Simulation summary

According to PBE+U, NiNaF3 in Pm-3m (remark: doubtful) has a V/N of 12.2 Å³ per atom. Measurements on NiNaF3 (Pnma) find a volume of 11.42 Å³/atom (diffraction).

At the PET-MAD-S 1.6+D3(BJ) (machine-learned potential) level, chalcopyrite CdGeP2 in I-42d (-0.75% uniaxial strain along [100]) shows a V/N of 22.1 Å³ per atom. In experiments on unstrained CdGeP2 (I-42d), the volume is 22.15 Å³/atom (diffraction).

According to MEAM (force field), Fe2CoNi2 in R-3m (+0.75% biaxial strain in the (0001) plane) has a V/N of 11.4 Å³ per atom.

According to PBEsol, Sr2HfTiO6 in Amm2 (biaxial ε∥ = -1.6%, (010) plane) has a V/N of 12.7 Å³ per atom.